* Tl2Cu2TiSe4 in P42/mcm, no. 132, temperature: 300: Boltzmann equation in PET-MAD, on a structure that the potential relaxed and DFT didn't mean lattice thermal conductivity at 300 K by the Boltzmann equation in a learned potential 0.44 W/(m K), lattice thermal conductivity in its best direction at 300 K by the Boltzmann equation in a learned potential 0.57 W/(m K), lattice thermal conductivity in its worst direction at 300 K by the Boltzmann equation in a learned potential 0.19 W/(m K), ratio of the best direction's lattice thermal conductivity to the worst's at 300 K by the Boltzmann equation in a learned potential 2.94, mean lattice thermal conductivity with one isotope of each element at 300 K by the Boltzmann equation in a learned potential 0.45 W/(m K), mean width of the phonons, as a share of their frequency, at 300 K by the Boltzmann equation in a learned potential 7.8 %
* sulvanite Cu3NbS4 in P-43m, no. 215, temperature: 300: Boltzmann equation in PET-OMAD (on a structure that the potential relaxed and DFT didn't) mean lattice thermal conductivity at 300 K by the Boltzmann equation in a learned potential 4.57 W/(m K) [experimental value: thermal conductivity = 2.71 W/(m K) (polycrystal, 323 K, laser flash)]
* LiSc2CF3 in P63/mmc, temperature: 300: Boltzmann equation in PET-MAD, on a structure that the potential relaxed and DFT didn't mean lattice thermal conductivity at 300 K by the Boltzmann equation in a learned potential 5.41 W/(m K), lattice thermal conductivity in its best direction at 300 K by the Boltzmann equation in a learned potential 6.31 W/(m K), lattice thermal conductivity in its worst direction at 300 K by the Boltzmann equation in a learned potential 3.63 W/(m K), ratio of the best direction's lattice thermal conductivity to the worst's at 300 K by the Boltzmann equation in a learned potential 1.74, mean lattice thermal conductivity with one isotope of each element at 300 K by the Boltzmann equation in a learned potential 5.43 W/(m K), mean width of the phonons, as a share of their frequency, at 300 K by the Boltzmann equation in a learned potential 4.3 %
* Bi2Sb2Si2Se3 in P-3m1, no. 164, temperature: 300: Boltzmann equation in PET-MAD (on a structure that the potential relaxed and DFT didn't) mean lattice thermal conductivity at 300 K by the Boltzmann equation in a learned potential 6.30 W/(m K), lattice thermal conductivity in its best direction at 300 K by the Boltzmann equation in a learned potential 9.30 W/(m K), lattice thermal conductivity in its worst direction at 300 K by the Boltzmann equation in a learned potential 0.30 W/(m K), ratio of the best direction's lattice thermal conductivity to the worst's at 300 K by the Boltzmann equation in a learned potential 28.86, mean lattice thermal conductivity with one isotope of each element at 300 K by the Boltzmann equation in a learned potential 6.80 W/(m K), mean width of the phonons, as a share of their frequency, at 300 K by the Boltzmann equation in a learned potential 2.5 %
* KNa2CuO2 in Pnnm, no. 58, temperature: 300: Boltzmann equation in PET-MAD, on a structure that the potential relaxed and DFT didn't mean lattice thermal conductivity at 300 K by the Boltzmann equation in a learned potential 2.01 W/(m K), lattice thermal conductivity in its best direction at 300 K by the Boltzmann equation in a learned potential 2.21 W/(m K), lattice thermal conductivity in its worst direction at 300 K by the Boltzmann equation in a learned potential 1.74 W/(m K), ratio of the best direction's lattice thermal conductivity to the worst's at 300 K by the Boltzmann equation in a learned potential 1.27, mean lattice thermal conductivity with one isotope of each element at 300 K by the Boltzmann equation in a learned potential 2.02 W/(m K), mean width of the phonons, as a share of their frequency, at 300 K by the Boltzmann equation in a learned potential 4.5 %
* Rb2PtSe2 in Immm, no. 71, temperature: 300: Boltzmann equation in PET-MAD, on a structure that the potential relaxed and DFT didn't mean lattice thermal conductivity at 300 K by the Boltzmann equation in a learned potential 2.01 W/(m K), lattice thermal conductivity in its best direction at 300 K by the Boltzmann equation in a learned potential 4.03 W/(m K), lattice thermal conductivity in its worst direction at 300 K by the Boltzmann equation in a learned potential 0.98 W/(m K), ratio of the best direction's lattice thermal conductivity to the worst's at 300 K by the Boltzmann equation in a learned potential 4.13, mean lattice thermal conductivity with one isotope of each element at 300 K by the Boltzmann equation in a learned potential 2.03 W/(m K), mean width of the phonons, as a share of their frequency, at 300 K by the Boltzmann equation in a learned potential 2.4 %
* PbHg2Te2Br2 in I212121, temperature: 300: Boltzmann equation in PET-MAD, on a structure that the potential relaxed and DFT didn't mean lattice thermal conductivity at 300 K by the Boltzmann equation in a learned potential 0.35 W/(m K), lattice thermal conductivity in its best direction at 300 K by the Boltzmann equation in a learned potential 0.51 W/(m K), lattice thermal conductivity in its worst direction at 300 K by the Boltzmann equation in a learned potential 0.27 W/(m K), ratio of the best direction's lattice thermal conductivity to the worst's at 300 K by the Boltzmann equation in a learned potential 1.91, mean lattice thermal conductivity with one isotope of each element at 300 K by the Boltzmann equation in a learned potential 0.35 W/(m K), mean width of the phonons, as a share of their frequency, at 300 K by the Boltzmann equation in a learned potential 5.6 %
* Li2BePCl in P4/nmm, no. 129, temperature: 300: Boltzmann equation in PET-MAD, on a structure that the potential relaxed and DFT didn't mean lattice thermal conductivity at 300 K by the Boltzmann equation in a learned potential 2.54 W/(m K), lattice thermal conductivity in its best direction at 300 K by the Boltzmann equation in a learned potential 3.25 W/(m K), lattice thermal conductivity in its worst direction at 300 K by the Boltzmann equation in a learned potential 1.13 W/(m K), ratio of the best direction's lattice thermal conductivity to the worst's at 300 K by the Boltzmann equation in a learned potential 2.88, mean lattice thermal conductivity with one isotope of each element at 300 K by the Boltzmann equation in a learned potential 2.57 W/(m K), mean width of the phonons, as a share of their frequency, at 300 K by the Boltzmann equation in a learned potential 7.6 %
* TaVFe2Sb2 in P-4m2, no. 115, temperature: 300: Boltzmann equation in PET-OMat (on a structure that the potential relaxed and DFT didn't) mean lattice thermal conductivity at 300 K by the Boltzmann equation in a learned potential 12.70 W/(m K), lattice thermal conductivity in its best direction at 300 K by the Boltzmann equation in a learned potential 15.10 W/(m K), lattice thermal conductivity in its worst direction at 300 K by the Boltzmann equation in a learned potential 7.90 W/(m K), ratio of the best direction's lattice thermal conductivity to the worst's at 300 K by the Boltzmann equation in a learned potential 1.92, mean lattice thermal conductivity with one isotope of each element at 300 K by the Boltzmann equation in a learned potential 12.80 W/(m K), mean width of the phonons, as a share of their frequency, at 300 K by the Boltzmann equation in a learned potential 0.6 %
* Ca2CuPS in P63/mmc, temperature: 300: Boltzmann equation in PET-MAD, on a structure that the potential relaxed and DFT didn't mean lattice thermal conductivity at 300 K by the Boltzmann equation in a learned potential 6.78 W/(m K), lattice thermal conductivity in its best direction at 300 K by the Boltzmann equation in a learned potential 8.06 W/(m K), lattice thermal conductivity in its worst direction at 300 K by the Boltzmann equation in a learned potential 4.22 W/(m K), ratio of the best direction's lattice thermal conductivity to the worst's at 300 K by the Boltzmann equation in a learned potential 1.91, mean lattice thermal conductivity with one isotope of each element at 300 K by the Boltzmann equation in a learned potential 6.96 W/(m K), mean width of the phonons, as a share of their frequency, at 300 K by the Boltzmann equation in a learned potential 1.1 %
* CuAsSe in Pnma, no. 62, temperature: 300: Boltzmann equation in PET-MAD, on a structure that the potential relaxed and DFT didn't mean lattice thermal conductivity at 300 K by the Boltzmann equation in a learned potential 5.31 W/(m K), lattice thermal conductivity in its best direction at 300 K by the Boltzmann equation in a learned potential 6.26 W/(m K), lattice thermal conductivity in its worst direction at 300 K by the Boltzmann equation in a learned potential 4.36 W/(m K), ratio of the best direction's lattice thermal conductivity to the worst's at 300 K by the Boltzmann equation in a learned potential 1.44, mean lattice thermal conductivity with one isotope of each element at 300 K by the Boltzmann equation in a learned potential 5.35 W/(m K), mean width of the phonons, as a share of their frequency, at 300 K by the Boltzmann equation in a learned potential 2.1 %
* PdZrSe2S2 in P-3m1, no. 164, temperature: 300: Boltzmann equation in PET-MAD, on a structure that the potential relaxed and DFT didn't mean lattice thermal conductivity at 300 K by the Boltzmann equation in a learned potential 16.63 W/(m K), lattice thermal conductivity in its best direction at 300 K by the Boltzmann equation in a learned potential 24.59 W/(m K), lattice thermal conductivity in its worst direction at 300 K by the Boltzmann equation in a learned potential 0.71 W/(m K), ratio of the best direction's lattice thermal conductivity to the worst's at 300 K by the Boltzmann equation in a learned potential 34.74, mean lattice thermal conductivity with one isotope of each element at 300 K by the Boltzmann equation in a learned potential 17.53 W/(m K), mean width of the phonons, as a share of their frequency, at 300 K by the Boltzmann equation in a learned potential 1.5 %
* NaAuF4 in I4/mcm, no. 140, temperature: 300: Boltzmann equation in PET-MAD, on a structure that the potential relaxed and DFT didn't mean lattice thermal conductivity at 300 K by the Boltzmann equation in a learned potential 1.78 W/(m K), lattice thermal conductivity in its best direction at 300 K by the Boltzmann equation in a learned potential 1.82 W/(m K), lattice thermal conductivity in its worst direction at 300 K by the Boltzmann equation in a learned potential 1.70 W/(m K), ratio of the best direction's lattice thermal conductivity to the worst's at 300 K by the Boltzmann equation in a learned potential 1.07, mean lattice thermal conductivity with one isotope of each element at 300 K by the Boltzmann equation in a learned potential 1.78 W/(m K), mean width of the phonons, as a share of their frequency, at 300 K by the Boltzmann equation in a learned potential 4.6 %
* RbGaOBr2 in Pbcm, no. 57, temperature: 300: Boltzmann equation in PET-MAD, on a structure that the potential relaxed and DFT didn't mean lattice thermal conductivity at 300 K by the Boltzmann equation in a learned potential 0.77 W/(m K), lattice thermal conductivity in its best direction at 300 K by the Boltzmann equation in a learned potential 1.39 W/(m K), lattice thermal conductivity in its worst direction at 300 K by the Boltzmann equation in a learned potential 0.43 W/(m K), ratio of the best direction's lattice thermal conductivity to the worst's at 300 K by the Boltzmann equation in a learned potential 3.20, mean lattice thermal conductivity with one isotope of each element at 300 K by the Boltzmann equation in a learned potential 0.78 W/(m K), mean width of the phonons, as a share of their frequency, at 300 K by the Boltzmann equation in a learned potential 3.7 %
* K2NaInP2 in Ibam, no. 72, temperature: 300: Boltzmann equation in PET-MAD, on a structure that the potential relaxed and DFT didn't mean lattice thermal conductivity at 300 K by the Boltzmann equation in a learned potential 1.93 W/(m K), lattice thermal conductivity in its best direction at 300 K by the Boltzmann equation in a learned potential 2.41 W/(m K), lattice thermal conductivity in its worst direction at 300 K by the Boltzmann equation in a learned potential 1.41 W/(m K), ratio of the best direction's lattice thermal conductivity to the worst's at 300 K by the Boltzmann equation in a learned potential 1.72, mean lattice thermal conductivity with one isotope of each element at 300 K by the Boltzmann equation in a learned potential 1.94 W/(m K), mean width of the phonons, as a share of their frequency, at 300 K by the Boltzmann equation in a learned potential 2.2 %
* Ga3AsS3 in Pmm2, no. 25, temperature: 300: Boltzmann equation in PET-MAD, on a structure that the potential relaxed and DFT didn't mean lattice thermal conductivity at 300 K by the Boltzmann equation in a learned potential 13.67 W/(m K), lattice thermal conductivity in its best direction at 300 K by the Boltzmann equation in a learned potential 19.30 W/(m K), lattice thermal conductivity in its worst direction at 300 K by the Boltzmann equation in a learned potential 10.73 W/(m K), ratio of the best direction's lattice thermal conductivity to the worst's at 300 K by the Boltzmann equation in a learned potential 1.80, mean lattice thermal conductivity with one isotope of each element at 300 K by the Boltzmann equation in a learned potential 13.91 W/(m K), mean width of the phonons, as a share of their frequency, at 300 K by the Boltzmann equation in a learned potential 0.9 %